* KNaFeF4 (space group I4mm, No. 107), at 3 GPa: PBEsol largest spin moment on one atom 3.225 μB
* 2H-AlCuO2, at 3 GPa: PBE lattice constant a 2.866 Å, lattice constant c 11.43 Å, density 5.005 g/cm³, mean distance to the nearest neighbour 1.893 Å [measured: AlCuO2 (P63/mmc) at ambient pressure: a = 2.863, c = 11.314 Å; AlCuO2 (rhombohedral, R-3m) at ambient pressure: density = 5.104 g/cm³ (X-ray)]
* magnesium (space group C2/m, No. 12): revPBE (remark: doubtful) density of states within about 0.2 eV of the Fermi level 0.444 states/eV per atom, mean Fermi velocity 8.854 10⁵ m/s
* ordered HgS0.5Se0.5 (space group P3m1, No. 156): LDA (remark: doubtful) elastic constant C44 12.56 GPa, Poisson's ratio (Hill average) 0.386, longitudinal speed of sound in a polycrystal 3.148 km/s, transverse speed of sound in a polycrystal 1.356 km/s, elastic Debye temperature 153.2 K